Sr2BiSbO6 [C2/m] was studied in M06-HF, where its calculated bandgap energy equals 9.73 eV. Within GW (G0W0 from r²SCAN), MgZn2Sn3O6 [Fmm2] is found to have a calculated bandgap energy of 2.66 eV. hexagonal Ta5MoN6 [P-6, #174] was studied in r²SCAN+SOC, where its calculated bandgap energy equals 0.00 eV. Within hybrid DFT (HSE06), monoclinic AlTaO4 [P2/c, #13] is found to have a calculated bandgap energy of 5.26 eV. trigonal SrCaAu2P2 [P-3m1, #164] (lattice fixed to that of SrCaAg2P2) was studied in hybrid DFT (HSE06), where its calculated bandgap energy equals 0.00 eV. Within hybrid DFT (HSE06), cubic Ni4SnSiO8 [F-43m, #216] (at a pressure of 4 GPa) is found to have a calculated bandgap energy of 3.52 eV. Experimentally, unstrained YTaO4 (P2/c) has a band gap of 5.1 eV (powder, absorption edge and luminescence excitation). Within GLLB-SC, M'-YTaO4 (+2% biaxial strain parallel to (100), zero out-of-plane strain) is found to have a calculated bandgap energy of 6.80 eV. Within rVV10, TiPtSSe3 [P3m1] is found to have a calculated bandgap energy of 0.00 eV. monoclinic TeS2 [C2, #5] was studied in HSE06+D3, where its calculated bandgap energy equals 2.18 eV. tetragonal Mg2ZnO3 [I4/mmm, #139] ([110] axis strained uniaxially by -1.2%) was studied in DFT (r2SCAN), where its calculated bandgap energy equals 3.13 eV. NbVB2 [Pmc21] was studied in hybrid DFT (HSE06), where its calculated bandgap energy equals 0.00 eV. YNbS4 [C2/c] was studied in DFT (r2SCAN), where its calculated bandgap energy equals 0.56 eV. Within DD-PBE0, Li3TaSSe3 [R3m] is found to have a calculated bandgap energy of 4.78 eV. Within hybrid DFT (HSE06), Pd2SiGeS6 [Cm] is found to have a calculated bandgap energy of 2.32 eV. Within HISS+SOC, CsRb2BiF6 [R3] is found to have a calculated bandgap energy of 6.26 eV. rhombohedral MgZn2In2O6 [R3m, #160] ((11-20) in-plane biaxial strain of -1%) was studied in HISS, where its calculated bandgap energy equals 3.39 eV. Within OFR2, WN [Pm-3m] (+2% biaxial strain in the (001) plane, other dimensions held) is found to have a calculated bandgap energy of 0.00 eV. Within hybrid DFT (HSE06), ScBiO3 [Cc] is found to have a calculated bandgap energy of 4.00 eV. Within hybrid DFT (HSE06), hexagonal ZrTiBSe [P-6m2, #187] is found to have a calculated bandgap energy of 0.00 eV. Within r²SCAN+D3(BJ), Sr2H3Br [P-3m1] is found to have a calculated bandgap energy of 2.60 eV. Within r²SCAN+rVV10, orthorhombic CoPtAl2 [Pmc21, #26] is found to have a calculated bandgap energy of 0.00 eV. Lu2BiAsO8 [C2] was studied in hybrid DFT (HSE06), where its calculated bandgap energy equals 3.10 eV. Within hybrid DFT (HSE06), monoclinic Mg4ZnCdS6 [C2/m, #12] (at a pressure of 15 GPa) is found to have a calculated bandgap energy of 2.83 eV. Within hybrid DFT (HSE06), tetragonal CaGa2Te4 [P-42m, #111] is found to have a calculated bandgap energy of 1.26 eV.